Calculated properties

Within DFT-r2SCAN, orthorhombic ordered Mg0.25Cd0.75S0.75Se0.25 [Pmmm] is found to have an avg. distance from Mg to its 6 NNs of 2.709 Å.

Within optB88-vdW, Zn substituting for Sn (4-fold site) in La2Pd4Sn3Ge [C222] (1 in 9) (remark: doubtful: it includes the strain energy of another functional's geometry) is found to have a substitution energy E_sub of -0.22 eV.

Within MGGAC, a neutral vacancy on the Sr sublattice (VSr) in tetragonal SrAl12 [I4/mmm] (52-atom cell) is found to have an average DOS within approximately ±0.4 eV of the Fermi level of 0.367 states/eV per atom.

tetragonal Er2Ru3AuSn2 [P-4m2] was studied in PET-OMat-S (machine-learned potential), where its isotropic aggregate VS equals 1.969 km s⁻¹ and its Debye temperature from elastic constants equals 248.9 K.

A neutral Zn vacancy (next to 1 Ca, 6 Co and 7 Zn) in CaCo5Zn7 [C2] (26-atom cell, from the pure elements) was studied in PET-OMat-S (machine-learned potential), where its energy of formation equals 1.40 eV.

A Co-on-Ni substitution (CoNi) (site 2 of 3) in tetragonal Fe7PtNi6 [P4/mmm] (8.33% Co) was studied in DFT-PBEsol, where its cell length a equals 2.533 Å, its cell parameter along the c axis equals 24.50 Å, its doped-site bond distance d_avg, averaged over the 12 nearest neighbours equals 2.487 Å and its relative change in mean atomic volume equals 0.040 %.

Within DFT (LDA), monoclinic Ge5Si(0 1 0) surface [P2_1/m] (8.0 Å film, hydrogen-capped) is found to have a calculated energy band gap of 1.00 eV.

A sheet of Pd5SnSe2 [I4/mmm] (1 layer) was studied in rVV10, where its calculated energy band gap equals 0.00 eV.

A Ti-on-Hf substitution (TiHf) in tetragonal MgHf2Ga9 [P4/mmm] (1 in 8) was studied in DFT-PBEsol, where its average DOS within approximately ±0.4 eV of the Fermi level equals 0.397 states/eV per atom.

Within MACE-MPA-0 (machine-learned potential), KScTeS [C2/m] (remark: doubtful: the cells may differ in a second way, such as a distortion that only some of them made, so their differences needn't come from the stated change) is found to have an isotropic shear modulus μ (Hill approximation) of 17.16 GPa and a Young's modulus (Voigt–Reuss–Hill average) of 43.48 GPa.

A W-on-Hf substitution (WHf) in hexagonal CaHfCu4Al2 [P-6m2] (1 in 4) was studied in DFT-PBEsol, where its average DOS within approximately ±0.4 eV of the Fermi level equals 0.411 states/eV per atom.

tetragonal Ti3Ir2Pt [P4/mmm] was studied in DFT-r2SCAN, where its heat of formation equals -0.95 eV per atom.

tetragonal FeWO4Cl [P4/nmm] was studied in TASK (remark: not the ground state), where its max. atomic spin moment ms equals 4.219 μ_B.

Within PBEsol+D3(BJ), a neutral vacancy on the Cd sublattice (VCd) (site 4 of 7) in trigonal ordered Cd0.875Hg0.125S [P3m1] (48-atom cell, from the pure elements) (remark: doubtful: it includes the strain energy of another functional's geometry) is found to have an energy of formation of 4.47 eV.

Within WC, a neutral vacancy on the Ba sublattice (VBa) in hexagonal BaPdP [P-6m2] (24-atom cell) (remark: doubtful) is found to have an average DOS within approximately ±0.4 eV of the Fermi level of 0.695 states/eV per atom.

hexagonal Mn3Ga [P6_3/mmc] was studied in DFT-PBEsol (remark: not the ground state), where its cell length a equals 5.063 Å, its cell parameter along the c axis equals 4.085 Å, its ρ_calc equals 8.589 g/cm^3, its average nearest-neighbour interatomic distance equals 2.449 Å and its minimum nearest-neighbour distance equals 2.421 Å. Experiment gives Mn3Ga (tetragonal, I4/mmm) a density of 7184 kg/m³ (300 K, from X-ray cell).

Al substituting for Zn in La3ZnO6 [Cmc21] (1 in 4) was studied in DFT-r2SCAN, where its substitution energy E_sub equals -6.09 eV.

trigonal SrVZnF6(11-20) surface [P312] (10.8 Å film) was studied in PBEsol+DMFT, where its calculated energy band gap equals 3.24 eV.

Within PET-OMAD-S (machine-learned potential), a Hf-on-Ca substitution (HfCa) in trigonal CaLaAl2Si2 [P-3m1] (1 in 4) is found to have a substitution energy E_sub of 0.68 eV.

A neutral Zn-on-Pd antisite (ZnPd) in rhombohedral SrPdNiZn [R3m] (32-atom cell) was studied in optPBE-vdW, where its average DOS within approximately ±0.4 eV of the Fermi level equals 0.514 states/eV per atom.

monoclinic HfO2 [P21/c] was studied in SevenNet-l3i5 (machine-learned potential), where its cell volume per atom equals 11.7 Å3/atom. In the lab, it shows a volume of 11.53 Å³/atom (diffraction).

Within DFT (LDA), a sheet of 1T-PtSe2 [P-3m1] (1 layer) is found to have an ionization energy of 5.90 eV.

Within SevenNet-0 (machine-learned potential), tetragonal La6Sn3O2 [I4/mmm] is found to have a lowest zone-center optical phonon frequency (negative if imaginary) of 31.86 cm^-1.

Within DFT-PBEsol, RbLiPbCl6 [P312] (remark: doubtful) is found to have an orientationally averaged effective hole mass (harmonic average) of 2.596 m₀.

Within DFT-HSE06, a thin film exposing the (111) face of Hf3Si (about 7 Å thick) is found to have a calculated energy band gap of 0.00 eV.

monoclinic Au2CuAgGe8P8 [P2] was studied in DFT-r2SCAN, where its cell volume per atom equals 19.0 Å3/atom.

monoclinic ordered CuAlS0.5Se1.5 [C2] was studied in WC (remark: doubtful: it includes the strain energy of another functional's geometry), where its heat of formation equals -0.66 eV per atom.

Within DFT-r2SCAN, the (110) surface of Ti2Pd3 [Cmcm] (8.9 Å film) is found to have an average nearest-neighbour interatomic distance of 2.543 Å, a vertical distance between the film's topmost and bottommost nuclei of 7.941 Å and a minimum nearest-neighbour distance of 2.482 Å.

A neutral Zn-on-S antisite (ZnS) (next to 3 Cr and 1 Zn) in tetragonal Cr4ZnGaS8 [I-4m2] (28-atom cell) was studied in DFT-HSE06, where its average DOS within approximately ±0.4 eV of the Fermi level equals 0.148 states/eV per atom, its near-EF spin polarization equals 29.55 %, its total spin magnetic moment of the cell equals 26.52 μ_B and its max. atomic spin moment ms equals 3.404 μ_B.

A neutral vacancy on the Pd sublattice (VPd) (11-fold site) in tetragonal MnPd5Si [P4/mmm] (28-atom cell, from the pure elements) was studied in DFT-r2SCAN, where its energy of formation equals 1.68 eV.

Within HSEsol, orthorhombic AgInSe2(0 1 0) surface (17.1 Å film) is found to have a calculated lowest direct bandgap of 1.460 eV. Experimentally, bulk AgInSe2 (chalcopyrite, I-42d) has a band gap of 1.24 eV (direct).

The (100) surface of Y2ScAu [Imm2] (7.1 Å film) was studied in DFT-r2SCAN, where its average DOS within approximately ±0.2 eV of the Fermi level equals 1.038 states/eV per atom.